DFT results

α-AlNaO2 was studied in DFT (PBEsol) (remark: without LO-TO splitting), where its highest phonon wavenumber at q = 0 (without LO–TO splitting) equals 665 cm-1. tetragonal K2SiBrI5 in I4mm was studied in r2SCAN meta-GGA (remark: without LO-TO splitting), where its highest phonon wavenumber at q = 0 (without LO–TO splitting) equals 317 cm-1. Within MACE-MPA-0 (machine-learned potential), rhombohedral YLaO3 in R3c (remark: without LO-TO splitting) is found to have a highest phonon wavenumber at q = 0 (without LO–TO splitting) of 562 cm-1. rhombohedral CoMgO2 in R-3m was studied in DFT (PBEsol) (remark: without LO-TO splitting), where its highest phonon wavenumber at q = 0 (without LO–TO splitting) equals 550 cm-1. A sheet of BO2N (uniaxially strained in-plane by +0.5%, normal to a shortest lattice vector) was studied in SevenNet-0 (machine-learned potential) (remark: without LO-TO splitting), where its highest phonon wavenumber at q = 0 (without LO–TO splitting) equals 1041 cm-1. When CdO (rocksalt, Fm-3m) at ambient pressure is measured, the highest zone-centre phonon is 262 cm⁻¹ (infrared measurements). monteponite (CdO) (P = 12 GPa) was studied in DFT (PBE) (remark: without LO-TO splitting), where its highest phonon wavenumber at q = 0 (without LO–TO splitting) equals 299 cm-1. Within DFT (PBEsol), tetragonal AlBAs2 in P-4m2 (remark: without LO-TO splitting) is found to have a highest phonon wavenumber at q = 0 (without LO–TO splitting) of 604 cm-1. Within PET-OMat-S+D3(BJ) (machine-learned potential), trigonal ordered InTe0.5Se0.25S0.25 in P3m1 (remark: without LO-TO splitting) is found to have a highest phonon wavenumber at q = 0 (without LO–TO splitting) of 234 cm-1.